Relaxed structures from a DFT study of Ce on Sr's site in SrBi2Ta2O9 (Cmc21)

They can include metastable forms and reference structures, such as a clean host or a free molecule. Learned potentials proposed many of the starting structures, and made any amorphous part.

A periodic cell (Bi16CeO72Sr7Ta16, charge +2), relaxed in r2SCAN:
112
Lattice="0 0 -11.1166 0 11.1055 -5.5583 12.5713 -2.7764 0" pbc="T T T"
O 10.444 8.488 -15.608
O 1.672 8.417 -15.406
O 6.314 8.406 -15.11
O 8.637 4.548 -14.131
O 0.002 6.702 -14.081
O 3.938 7.332 -14.122
Ta 10.478 4.182 -14.023
Ta 2.1 6.959 -14.022
Sr 0.001 9.705 -13.961
Bi 5.043 9.547 -13.557
Bi 5.038 3.989 -13.542
Bi 7.533 6.767 -13.539
O 10.461 2.65 -12.77
O 2.118 5.424 -12.771
O 10.502 8.232 -12.791
O 10.859 5.476 -12.61
O 1.71 8.251 -12.607
O 1.592 2.606 -12.514
O 6.323 2.705 -12.328
O 6.263 5.473 -12.322
O 6.305 8.253 -12.334
O 8.656 0.97 -11.341
O 3.919 3.745 -11.334
O 0.003 4.413 -11.314
O 8.618 6.595 -11.338
O 3.952 9.364 -11.338
O -0.001 9.939 -11.29
Ta 10.478 1.4 -11.239
Ta 2.098 4.178 -11.239
Sr -0.001 6.949 -11.192
Ta 10.463 6.921 -11.229
Ta 2.107 9.697 -11.229
Ce 0.002 1.38 -11.095
Bi 7.526 -1.22 -10.785
Bi 5.053 1.564 -10.784
Bi 7.528 4.343 -10.763
Bi 5.036 7.131 -10.769
O 2.129 0.16 -10.049
O 10.465 8.427 -9.98
O 10.976 0.013 -9.877
O 1.6 2.789 -9.875
O 10.462 2.822 -9.93
O 2.111 5.6 -9.931
O 10.841 5.599 -9.84
O 1.728 8.377 -9.84
O 6.275 0.091 -9.56
O 6.304 2.876 -9.555
O 6.262 5.652 -9.555
O 6.309 8.42 -9.551
O 0.002 1.093 -8.74
O 8.624 -0.99 -8.556
O 3.951 1.782 -8.557
O 8.626 4.541 -8.51
O 0.001 6.73 -8.523
O 3.945 7.322 -8.519
Ta 10.441 -1.371 -8.447
Ta 2.133 1.404 -8.446
Sr 0.002 4.216 -8.417
Ta 10.465 4.185 -8.428
Ta 2.105 6.962 -8.428
Sr 0 9.715 -8.443
Bi 7.524 1.238 -7.993
Bi 5.032 4.01 -7.975
Bi 7.513 6.775 -8.004
Bi 5.056 9.555 -8.01
O 2.07 -0.1 -7.232
O 10.482 2.696 -7.17
O 2.095 5.471 -7.172
O 10.393 8.195 -7.229
O 10.917 -0.074 -7.078
O 1.659 2.701 -7.078
O 10.904 5.518 -7.032
O 1.67 8.293 -7.029
O 6.27 -0.078 -6.78
O 6.288 2.685 -6.774
O 6.265 5.47 -6.772
O 6.303 8.251 -6.781
O 8.641 0.983 -5.783
O 3.929 3.755 -5.788
Ta 10.48 1.372 -5.664
Ta 2.091 4.151 -5.662
O 0.003 4.386 -5.73
O 8.585 6.576 -5.711
Ta 10.4 6.932 -5.682
O 3.991 9.362 -5.716
Ta 2.176 9.71 -5.681
O 0.001 10.265 -5.742
Sr 0.001 1.366 -5.605
Sr 0.002 6.895 -5.645
Bi 7.534 -1.193 -5.227
Bi 5.03 1.569 -5.213
Bi 7.529 4.327 -5.196
Bi 5.05 7.101 -5.2
O 2.105 0.099 -4.424
O 10.467 2.856 -4.41
O 2.112 5.634 -4.41
O 10.906 5.64 -4.291
O 10.883 0.055 -4.25
O 1.692 2.831 -4.249
O 6.268 0.085 -3.997
O 6.297 2.859 -3.999
O 6.258 5.626 -3.991
Ta 10.46 -1.397 -2.891
O 8.637 -0.965 -2.942
O 0 1.099 -2.904
Ta 2.11 1.38 -2.89
O 3.936 1.802 -2.942
Sr 0.002 4.17 -2.861
Bi 7.545 1.215 -2.437
O 2.173 -0.135 -1.672
O 10.985 -0.17 -1.398
O 6.271 -0.074 -1.226

A periodic cell (Bi16CeO72Sr7Ta16), relaxed in r2SCAN with forces of up to 0.16 eV/Å left:
112
Lattice="0 0 -11.1166 0 11.1055 -5.5583 12.5713 -2.7764 0" pbc="T T T"
O 10.452 8.413 -15.515
O 1.675 8.384 -15.415
O 6.306 8.428 -15.111
O 8.625 4.57 -14.124
O 0.001 6.708 -14.069
O 3.948 7.349 -14.119
Ta 10.475 4.186 -14.028
Ta 2.099 6.964 -14.027
Sr 0.002 9.722 -13.995
Bi 5.029 3.991 -13.532
Bi 7.541 6.768 -13.529
Bi 5.032 9.543 -13.539
O 10.45 2.722 -12.717
O 2.123 5.503 -12.711
O 10.485 8.289 -12.716
O 1.617 2.713 -12.592
O 10.871 5.516 -12.624
O 1.7 8.296 -12.625
O 6.309 2.698 -12.329
O 6.268 5.469 -12.328
O 6.298 8.245 -12.334
O 8.644 0.976 -11.341
O 3.929 3.751 -11.339
O 0.001 4.435 -11.298
O 8.615 6.579 -11.336
O 3.957 9.354 -11.334
O -0.001 9.95 -11.283
Ce 0 1.377 -11.212
Ta 10.485 1.389 -11.247
Ta 2.09 4.166 -11.246
Sr 0.002 6.95 -11.22
Ta 10.469 6.928 -11.244
Ta 2.103 9.704 -11.243
Bi 7.546 -1.202 -10.761
Bi 5.031 1.573 -10.764
Bi 7.537 4.357 -10.751
Bi 5.03 7.141 -10.753
O 2.115 0.079 -9.95
O 10.949 0.032 -9.868
O 1.625 2.804 -9.87
O 10.454 2.826 -9.915
O 2.119 5.599 -9.911
O 10.471 8.398 -9.931
O 10.858 5.599 -9.845
O 1.712 8.373 -9.847
O 6.278 0.105 -9.558
O 6.297 2.885 -9.558
O 6.266 5.661 -9.556
O 6.303 8.435 -9.552
O 8.636 -0.968 -8.572
O 0 1.116 -8.63
O 3.938 1.802 -8.572
Ta 10.475 -1.367 -8.467
Ta 2.098 1.409 -8.466
Ta 10.468 4.185 -8.455
O 8.617 4.56 -8.529
O 0 6.721 -8.518
Ta 2.104 6.963 -8.454
O 3.953 7.341 -8.533
Sr 0.001 9.721 -8.451
Sr 0.003 4.205 -8.439
Bi 7.544 1.221 -7.979
Bi 5.021 3.995 -7.971
Bi 7.53 6.767 -7.982
Bi 5.04 9.548 -7.983
O 2.086 -0.035 -7.151
O 10.433 8.274 -7.151
O 10.914 -0.042 -7.075
O 1.66 2.737 -7.077
O 10.471 2.729 -7.143
O 2.103 5.509 -7.138
O 10.897 5.528 -7.054
O 1.675 8.307 -7.056
O 6.28 -0.09 -6.781
O 6.287 2.678 -6.781
O 6.268 5.463 -6.776
O 6.3 8.244 -6.779
O 8.632 0.985 -5.78
O 3.94 3.757 -5.783
O 3.97 9.346 -5.751
Ta 10.482 1.371 -5.682
Ta 2.091 4.148 -5.681
O 0.002 4.411 -5.723
O 8.601 6.561 -5.748
Sr 0.002 6.917 -5.668
Ta 10.444 6.929 -5.687
O 12.57 7.332 -5.732
Ta 2.128 9.706 -5.686
Sr 0.002 1.367 -5.65
Bi 7.544 -1.189 -5.207
Bi 5.028 1.579 -5.201
Bi 7.541 4.351 -5.189
Bi 5.032 7.127 -5.191
O 2.1 0.064 -4.367
O 10.462 2.83 -4.37
O 2.113 5.603 -4.365
O 10.892 0.039 -4.277
O 1.682 2.813 -4.278
O 10.898 5.61 -4.296
O 6.276 0.102 -3.998
O 6.293 2.877 -3.998
O 6.266 5.649 -3.993
O 8.63 -0.967 -2.961
O 3.944 1.801 -2.959
Ta 10.471 -1.379 -2.903
O -0.001 1.117 -2.888
Ta 2.101 1.398 -2.901
Sr 0.002 4.189 -2.89
Bi 7.549 1.215 -2.421
O 2.13 -0.048 -1.585
O 10.956 -0.067 -1.473
O 6.276 -0.081 -1.222

A periodic cell (Bi16CeO72Sr7Ta16, atomic moments summing to 1.7 μB), relaxed in r2SCAN with forces of up to 0.32 eV/Å left:
112
Lattice="0 0 -11.1166 0 11.1055 -5.5583 12.5713 -2.7764 0" pbc="T T T"
O 10.457 8.411 -15.514
O 1.683 8.387 -15.411
O 6.306 8.427 -15.114
O 8.623 4.564 -14.125
O 0.002 6.711 -14.072
O 3.948 7.345 -14.117
Ta 10.476 4.186 -14.032
Sr 12.569 6.944 -13.999
Ta 2.098 6.962 -14.03
Bi 5.029 3.987 -13.533
Bi 7.541 6.765 -13.532
Bi 5.033 9.541 -13.541
O 10.453 2.723 -12.714
O 2.12 5.495 -12.72
O 10.479 8.287 -12.714
O 1.635 2.711 -12.596
O 10.871 5.517 -12.628
O 1.7 8.292 -12.626
O 6.31 2.696 -12.333
O 6.27 5.468 -12.331
O 6.301 8.246 -12.337
O 8.64 0.98 -11.344
O 3.934 3.757 -11.341
O 0 4.428 -11.301
O 8.614 6.575 -11.336
O 3.956 9.347 -11.337
O 0.001 9.952 -11.287
Ce 0.004 1.371 -11.221
Ta 10.481 1.393 -11.25
Ta 2.091 4.166 -11.25
Sr 12.57 4.172 -11.223
Ta 10.468 6.924 -11.245
Ta 2.102 9.703 -11.246
Bi 7.545 -1.202 -10.764
Bi 5.033 1.576 -10.765
Bi 7.537 4.354 -10.756
Bi 5.03 7.138 -10.756
O 2.118 0.089 -9.961
O 10.937 0.02 -9.879
O 1.64 2.804 -9.872
O 10.455 2.817 -9.911
O 2.119 5.602 -9.92
O 10.462 8.388 -9.926
O 10.86 5.594 -9.849
O 1.711 8.375 -9.847
O 6.277 0.104 -9.562
O 6.298 2.883 -9.56
O 6.267 5.659 -9.559
O 6.303 8.433 -9.557
O 8.631 -0.976 -8.569
O 0.002 1.124 -8.618
O 3.944 1.8 -8.569
Ta 10.47 -1.371 -8.464
Ta 2.103 1.409 -8.465
Ta 10.469 4.186 -8.459
O 8.618 4.556 -8.531
O 0.002 6.72 -8.521
Sr 12.569 6.946 -8.455
Ta 2.101 6.962 -8.46
O 3.952 7.338 -8.539
Sr -0.001 4.199 -8.445
Bi 7.54 1.223 -7.984
Bi 5.026 3.996 -7.974
Bi 7.533 6.765 -7.984
Bi 5.04 9.546 -7.985
O 2.094 -0.046 -7.162
O 10.905 -0.038 -7.082
O 1.67 2.736 -7.079
O 10.476 2.735 -7.139
O 2.103 5.506 -7.146
O 10.894 5.532 -7.062
O 1.681 8.306 -7.059
O 10.445 8.287 -7.142
O 6.278 -0.088 -6.784
O 6.289 2.68 -6.783
O 6.269 5.464 -6.778
O 6.3 8.241 -6.783
O 8.629 0.992 -5.783
O 3.943 3.764 -5.786
O 8.601 6.565 -5.755
O 3.969 9.346 -5.759
Sr 0.001 1.371 -5.657
Ta 10.479 1.374 -5.687
Sr 12.57 4.144 -5.671
Ta 2.092 4.151 -5.686
O 0.004 4.405 -5.73
Ta 10.446 6.926 -5.691
Ta 2.125 9.704 -5.69
O 0.002 10.079 -5.733
Bi 7.539 -1.192 -5.21
Bi 5.031 1.579 -5.203
Bi 7.541 4.35 -5.192
Bi 5.037 7.124 -5.195
O 2.112 0.066 -4.375
O 10.466 2.826 -4.367
O 2.112 5.61 -4.373
O 10.886 0.04 -4.282
O 1.691 2.82 -4.279
O 10.892 5.607 -4.296
O 6.274 0.102 -4.002
O 6.295 2.878 -4.002
O 6.268 5.651 -3.998
O 8.627 -0.971 -2.965
O 3.948 1.801 -2.964
Ta 10.47 -1.378 -2.912
O 0.002 1.127 -2.92
Ta 2.102 1.4 -2.91
Sr 0 4.185 -2.896
Bi 7.55 1.21 -2.423
O 2.126 -0.049 -1.592
O 10.947 -0.067 -1.477
O 6.275 -0.084 -1.226

A periodic cell (Bi16CeO72Sr7Ta16, charge -2), relaxed in r2SCAN:
112
Lattice="0 0 -11.1166 0 11.1055 -5.5583 12.5713 -2.7764 0" pbc="T T T"
O 10.448 8.378 -15.493
O 1.679 8.365 -15.433
O 6.3 8.429 -15.12
O 8.618 4.569 -14.13
O 0.001 6.7 -14.081
O 3.955 7.349 -14.119
Ta 10.483 4.177 -14.046
Ta 2.093 6.954 -14.045
Sr 0.002 9.704 -14.021
Bi 5.014 3.959 -13.52
Bi 7.552 6.742 -13.523
Bi 5.02 9.52 -13.536
O 10.453 2.739 -12.704
O 2.121 5.514 -12.704
O 10.478 8.308 -12.698
O 1.585 2.719 -12.616
O 10.885 5.525 -12.647
O 1.685 8.301 -12.646
O 6.309 2.675 -12.334
O 6.271 5.448 -12.335
O 6.299 8.23 -12.34
O 8.651 0.946 -11.367
O 3.924 3.721 -11.362
O 8.611 6.554 -11.351
O 3.96 9.328 -11.351
Ta 10.504 1.378 -11.266
Ta 2.073 4.155 -11.265
O 0.001 4.447 -11.294
Ta 10.477 6.924 -11.264
Ta 2.094 9.701 -11.265
O -0.001 9.955 -11.279
Ce 0.002 1.362 -11.225
Sr 0 6.953 -11.246
Bi 7.558 -1.207 -10.757
Bi 5.026 1.568 -10.762
Bi 5.017 7.141 -10.751
Bi 7.546 4.355 -10.749
O 2.117 0.049 -9.936
O 10.96 0.017 -9.883
O 1.614 2.794 -9.881
O 10.44 2.803 -9.911
O 2.133 5.582 -9.912
O 10.863 5.582 -9.867
O 1.706 8.36 -9.867
O 10.45 8.368 -9.917
O 6.287 0.104 -9.568
O 6.292 2.883 -9.567
O 6.27 5.66 -9.564
O 6.298 8.436 -9.564
O 8.637 -0.962 -8.587
O -0.001 1.101 -8.621
O 3.938 1.808 -8.585
Ta 10.489 -1.375 -8.485
Ta 2.087 1.402 -8.485
Sr 0.001 4.198 -8.456
Ta 10.477 4.178 -8.482
O 8.613 4.563 -8.537
O 0 6.708 -8.537
Ta 2.092 6.956 -8.482
O 3.956 7.346 -8.544
Sr -0.001 9.707 -8.483
Bi 7.557 1.202 -7.979
Bi 5.011 3.974 -7.97
Bi 7.544 6.745 -7.977
Bi 5.026 9.529 -7.976
O 2.091 -0.022 -7.139
O 10.927 -0.036 -7.093
O 1.647 2.741 -7.094
O 10.478 2.744 -7.136
O 2.099 5.52 -7.137
O 10.912 5.534 -7.077
O 1.659 8.311 -7.077
O 10.474 8.298 -7.132
O 6.286 -0.108 -6.787
O 6.281 2.658 -6.788
O 6.271 5.445 -6.783
O 6.293 8.223 -6.788
O 8.627 0.975 -5.801
O 3.945 3.745 -5.803
O 8.6 6.554 -5.775
O 3.971 9.34 -5.779
Sr 0.002 1.367 -5.674
Ta 10.49 1.367 -5.706
Ta 2.084 4.144 -5.705
O 0.003 4.409 -5.72
Sr 0.001 6.913 -5.691
Ta 10.456 6.92 -5.707
Ta 2.115 9.696 -5.707
O -0.001 10.083 -5.713
Bi 7.554 -1.192 -5.204
Bi 5.019 1.579 -5.195
Bi 7.548 4.35 -5.184
Bi 5.027 7.122 -5.189
O 2.125 0.04 -4.36
O 10.456 2.805 -4.362
O 2.123 5.583 -4.362
O 10.889 0.024 -4.301
O 1.687 2.801 -4.299
O 10.897 5.588 -4.317
O 6.284 0.104 -4.009
O 6.287 2.882 -4.01
O 6.272 5.655 -4.007
O 8.631 -0.965 -2.957
O 3.946 1.804 -2.953
Ta 10.485 -1.382 -2.925
O 0.001 1.108 -2.938
Ta 2.088 1.395 -2.925
Sr 0.001 4.185 -2.927
Bi 7.571 1.185 -2.41
O 2.095 -0.03 -1.574
O 10.99 -0.058 -1.501
O 6.283 -0.102 -1.228

A periodic cell (Bi16CeO72Sr7Ta16, charge +1, atomic moments summing to 1 μB), relaxed in r2SCAN with forces of up to 0.18 eV/Å left:
112
Lattice="0 0 -11.1166 0 11.1055 -5.5583 12.5713 -2.7764 0" pbc="T T T"
O 10.449 8.446 -15.57
O 1.687 8.395 -15.402
O 6.309 8.415 -15.113
O 8.63 4.551 -14.124
O 0.002 6.697 -14.085
O 3.946 7.33 -14.117
Ta 10.474 4.178 -14.02
Ta 2.103 6.955 -14.019
Sr 0.001 9.71 -13.974
Bi 5.035 3.986 -13.54
Bi 7.538 6.769 -13.539
Bi 5.038 9.545 -13.548
O 10.451 2.668 -12.765
O 2.124 5.441 -12.768
O 10.486 8.231 -12.771
O 1.648 2.667 -12.577
O 10.866 5.479 -12.612
O 1.708 8.255 -12.611
O 6.313 2.697 -12.331
O 6.268 5.468 -12.331
O 6.303 8.244 -12.336
O 8.641 0.984 -11.337
O 3.935 3.759 -11.333
O 0.002 4.412 -11.318
O 8.62 6.576 -11.341
O 3.955 9.349 -11.338
O 0.002 9.942 -11.293
Ce 0.002 1.371 -11.175
Ta 10.475 1.39 -11.24
Ta 2.1 4.166 -11.239
Sr 0.002 6.941 -11.197
Ta 10.465 6.922 -11.235
Ta 2.108 9.699 -11.234
Bi 7.541 -1.213 -10.77
Bi 5.033 1.564 -10.768
Bi 7.53 4.337 -10.763
Bi 5.035 7.123 -10.764
O 2.13 0.119 -10.015
O 10.46 2.843 -9.953
O 2.115 5.622 -9.957
O 10.459 8.42 -9.979
O 10.927 0.034 -9.862
O 1.647 2.813 -9.861
O 10.852 5.604 -9.839
O 1.722 8.382 -9.84
O 6.274 0.091 -9.56
O 6.3 2.872 -9.558
O 6.268 5.649 -9.561
O 6.306 8.42 -9.556
O 8.632 -0.996 -8.556
O 0.004 1.108 -8.634
O 3.943 1.782 -8.563
Ta 10.465 -1.375 -8.454
Ta 2.107 1.4 -8.453
O 8.623 4.541 -8.527
O 0.003 6.716 -8.529
O 3.951 7.321 -8.534
Sr 0.001 4.194 -8.427
Ta 10.465 4.179 -8.444
Ta 2.107 6.956 -8.443
Sr 0.003 9.71 -8.433
Bi 7.536 1.223 -7.991
Bi 5.026 3.995 -7.976
Bi 7.526 6.766 -7.991
Bi 5.045 9.547 -7.99
O 2.094 -0.101 -7.217
O 10.473 2.686 -7.186
O 2.107 5.458 -7.191
O 10.432 8.221 -7.207
O 10.905 -0.073 -7.067
O 1.672 2.702 -7.066
O 10.889 5.499 -7.045
O 1.687 8.273 -7.044
O 6.276 -0.09 -6.78
O 6.291 2.675 -6.783
O 6.268 5.46 -6.778
O 6.304 8.241 -6.781
O 8.635 0.985 -5.784
O 3.938 3.757 -5.788
O 3.97 9.341 -5.751
Ta 10.477 1.369 -5.674
Ta 2.096 4.147 -5.672
O 0.005 4.396 -5.738
O 8.605 6.56 -5.743
Ta 10.44 6.925 -5.679
Ta 2.135 9.703 -5.678
O 0.003 10.078 -5.745
Sr 0.002 1.365 -5.627
Sr 0.001 6.912 -5.648
Bi 7.539 -1.206 -5.218
Bi 5.036 1.565 -5.21
Bi 7.538 4.338 -5.196
Bi 5.04 7.113 -5.199
O 2.116 0.093 -4.424
O 10.461 2.853 -4.412
O 2.119 5.632 -4.415
O 10.882 0.05 -4.27
O 1.697 2.827 -4.268
O 10.891 5.617 -4.285
O 6.274 0.087 -4.001
O 6.298 2.864 -4
O 6.264 5.635 -3.995
O 8.629 -0.982 -2.964
O 3.949 1.784 -2.961
Ta 10.463 -1.388 -2.9
O 0.001 1.116 -2.926
Ta 2.112 1.388 -2.899
Sr 0.002 4.174 -2.872
Bi 7.545 1.21 -2.427
O 2.138 -0.112 -1.654
O 10.929 -0.108 -1.46
O 6.274 -0.086 -1.225

A periodic cell (Bi36CeO162Sr17Ta36, charge +2), relaxed in r2SCAN:
252
Lattice="12.5713 8.3291 0 12.5713 -8.3291 0 0 0 -16.6749" pbc="T T T"
Ce 12.571 -6.951 -16.662
Bi 7.544 -1.209 -16.298
Bi 17.598 -1.209 -16.297
Bi 5.05 1.549 -16.332
Bi 20.093 1.549 -16.333
Bi 7.523 4.323 -16.302
Bi 17.619 4.323 -16.302
O 2.126 0.161 -15.603
O 23.016 0.16 -15.602
O 10.457 -2.733 -15.502
O 14.686 -2.732 -15.503
O 10.467 2.863 -15.52
O 14.675 2.863 -15.521
O 10.972 -5.541 -15.432
O 14.171 -5.541 -15.432
O 10.862 0.045 -15.395
O 14.281 0.046 -15.394
O 10.908 5.654 -15.407
O 14.235 5.654 -15.407
O 6.314 -2.693 -15.1
O 18.829 -2.693 -15.1
O 6.275 0.089 -15.102
O 18.868 0.089 -15.102
O 6.298 2.866 -15.111
O 18.844 2.866 -15.112
O 12.571 -7.239 -14.291
O 12.571 -1.621 -14.088
O 8.622 -1.015 -14.101
O 16.52 -1.016 -14.101
O 3.951 1.78 -14.118
O 21.192 1.781 -14.118
O 12.571 3.935 -14.091
O 8.636 4.568 -14.132
O 16.506 4.567 -14.132
Sr 12.571 -4.121 -13.975
Ta 10.469 -1.367 -13.993
Ta 14.673 -1.367 -13.993
Ta 2.133 1.404 -14.002
Sr 12.571 1.399 -13.984
Ta 23.009 1.404 -14.002
Ta 10.476 4.181 -14.008
Ta 14.666 4.181 -14.008
Sr 12.571 6.928 -13.959
Bi 7.528 -4.321 -13.521
Bi 17.614 -4.321 -13.521
Bi 5.041 -1.559 -13.526
Bi 20.102 -1.559 -13.526
Bi 7.543 1.216 -13.517
Bi 17.599 1.215 -13.517
O 2.075 -0.086 -12.778
O 23.067 -0.085 -12.776
O 10.467 -2.86 -12.737
O 14.676 -2.861 -12.738
O 10.457 2.707 -12.74
O 14.685 2.706 -12.741
O 10.916 -5.622 -12.644
O 14.227 -5.622 -12.644
O 10.872 -0.055 -12.612
O 14.271 -0.056 -12.612
O 10.874 5.499 -12.615
O 14.269 5.499 -12.615
O 6.3 -2.865 -12.321
O 18.842 -2.865 -12.322
O 6.273 -0.087 -12.322
O 18.87 -0.087 -12.322
O 6.307 2.692 -12.327
O 18.835 2.692 -12.327
O 8.639 -4.566 -11.35
O 16.504 -4.566 -11.35
O 12.571 -3.925 -11.301
O 3.946 -1.753 -11.341
O 21.197 -1.753 -11.341
O 8.625 1.01 -11.329
O 16.518 1.01 -11.329
O 12.571 1.631 -11.302
O 12.571 7.186 -11.298
Sr 12.571 -6.952 -11.16
Ta 10.478 -4.172 -11.222
Ta 14.665 -4.171 -11.222
Sr 12.571 -1.392 -11.194
Ta 10.47 1.381 -11.222
Ta 14.672 1.381 -11.222
Sr 12.571 4.154 -11.2
Ta 10.471 6.924 -11.22
Ta 14.671 6.924 -11.22
Bi 7.544 -1.205 -10.738
Bi 17.599 -1.205 -10.738
Bi 5.037 1.567 -10.741
Bi 20.105 1.567 -10.741
Bi 7.543 4.344 -10.736
Bi 17.599 4.344 -10.736
O 10.452 -2.705 -9.955
O 14.69 -2.704 -9.956
O 2.116 0.09 -9.974
O 23.026 0.09 -9.973
O 10.456 2.858 -9.954
O 14.686 2.859 -9.955
O 10.874 -5.502 -9.839
O 14.268 -5.502 -9.839
O 10.87 0.054 -9.835
O 14.273 0.055 -9.834
O 10.868 5.611 -9.837
O 14.275 5.612 -9.837
O 6.302 -2.679 -9.544
O 18.841 -2.679 -9.544
O 6.275 0.097 -9.54
O 18.868 0.097 -9.54
O 6.302 2.876 -9.544
O 18.84 2.877 -9.544
O 12.571 -7.184 -8.518
O 12.571 -1.631 -8.52
O 8.623 -1.004 -8.541
O 16.519 -1.005 -8.541
O 3.952 1.776 -8.547
O 21.191 1.777 -8.548
O 12.571 3.928 -8.52
O 8.624 4.555 -8.544
O 16.518 4.555 -8.544
Ta 10.465 -6.927 -8.447
Ta 14.677 -6.927 -8.447
Sr 12.571 -4.157 -8.418
Ta 10.471 -1.372 -8.441
Ta 14.672 -1.372 -8.441
Sr 12.571 1.399 -8.422
Ta 10.469 4.177 -8.444
Ta 14.673 4.177 -8.443
Sr 12.571 6.953 -8.424
Bi 7.54 -4.334 -7.963
Bi 17.602 -4.335 -7.963
Bi 5.033 -1.558 -7.964
Bi 20.11 -1.558 -7.965
Bi 7.547 1.214 -7.964
Bi 17.595 1.214 -7.964
O 10.458 -2.86 -7.172
O 14.684 -2.861 -7.173
O 2.119 -0.086 -7.188
O 23.023 -0.085 -7.186
O 10.455 2.7 -7.17
O 14.687 2.699 -7.171
O 10.872 -0.053 -7.051
O 14.271 -0.054 -7.051
O 10.873 5.5 -7.053
O 14.269 5.499 -7.053
O 10.869 -5.615 -7.048
O 14.274 -5.616 -7.048
O 6.299 -2.866 -6.762
O 18.844 -2.866 -6.762
O 6.271 -0.083 -6.761
O 18.871 -0.083 -6.761
O 6.304 2.688 -6.764
O 18.838 2.688 -6.764
O 8.625 -4.558 -5.758
O 16.517 -4.558 -5.758
O 3.95 -1.768 -5.761
O 21.192 -1.768 -5.761
O 8.625 1.005 -5.758
O 16.517 1.005 -5.758
Sr 12.571 -6.95 -5.654
Ta 10.471 -4.179 -5.665
Ta 14.672 -4.179 -5.665
O 12.571 -3.936 -5.734
Ta 10.471 1.381 -5.663
Ta 14.671 1.381 -5.663
O 12.571 1.632 -5.73
Ta 10.469 6.925 -5.676
Ta 14.673 6.925 -5.676
O 12.571 7.185 -5.738
Sr 12.571 -1.403 -5.649
Sr 12.571 4.158 -5.642
Bi 7.549 -1.206 -5.193
Bi 17.594 -1.206 -5.193
Bi 5.043 1.572 -5.196
Bi 20.099 1.572 -5.197
Bi 7.547 4.348 -5.194
Bi 17.595 4.348 -5.194
O 10.459 -2.697 -4.401
O 14.684 -2.697 -4.402
O 2.105 0.094 -4.408
O 23.037 0.093 -4.407
O 10.456 2.86 -4.382
O 14.686 2.86 -4.383
O 10.874 0.05 -4.271
O 14.269 0.05 -4.271
O 10.869 5.612 -4.272
O 14.273 5.613 -4.272
O 10.882 -5.492 -4.24
O 14.261 -5.491 -4.24
O 6.304 -2.684 -3.99
O 18.839 -2.684 -3.991
O 6.274 0.089 -3.982
O 18.868 0.089 -3.982
O 6.307 2.872 -3.988
O 18.835 2.873 -3.988
O 8.623 -1.012 -2.984
O 16.519 -1.012 -2.984
O 3.938 1.801 -2.953
O 21.205 1.802 -2.953
O 8.633 4.569 -2.965
O 16.51 4.569 -2.965
O 12.571 -7.222 -2.898
Sr 12.571 -4.154 -2.868
O 12.571 -1.636 -2.948
Ta 10.471 -1.372 -2.9
Ta 14.672 -1.372 -2.9
Ta 2.108 1.381 -2.899
Sr 12.571 1.4 -2.861
Ta 23.034 1.381 -2.899
O 12.571 3.938 -2.95
Ta 10.474 4.185 -2.885
Ta 14.669 4.185 -2.885
Sr 12.571 6.947 -2.884
Bi 7.53 -4.331 -2.425
Bi 17.612 -4.331 -2.425
Bi 5.063 -1.552 -2.431
Bi 20.079 -1.552 -2.431
Bi 7.556 1.218 -2.409
Bi 17.587 1.218 -2.409
O 2.169 -0.118 -1.656
O 22.972 -0.118 -1.655
O 10.458 -2.91 -1.647
O 14.684 -2.911 -1.648
O 10.466 2.705 -1.611
O 14.676 2.704 -1.612
O 10.861 -0.072 -1.49
O 14.282 -0.072 -1.489
O 10.91 5.526 -1.472
O 14.232 5.526 -1.471
O 10.979 -5.724 -1.397
O 14.163 -5.724 -1.397
O 6.31 -2.86 -1.207
O 18.833 -2.86 -1.207
O 6.282 -0.08 -1.209
O 18.861 -0.08 -1.209
O 6.308 2.692 -1.214
O 18.834 2.692 -1.214
O 8.649 -4.593 -0.222
O 16.493 -4.594 -0.222
O 12.571 -3.928 -0.195
O 3.992 -1.743 -0.162
O 21.151 -1.744 -0.161
O 8.619 1.014 -0.208
O 16.524 1.014 -0.208
O 12.571 1.608 -0.181
O 12.571 7.49 -0.184
Ta 10.471 -4.159 -0.123
Ta 14.671 -4.159 -0.123
Ta 2.173 -1.401 -0.123
Sr 12.571 -1.38 -0.081
Ta 22.969 -1.401 -0.123
Ta 10.466 1.374 -0.108
Ta 14.677 1.375 -0.108
Sr 12.571 4.119 -0.085
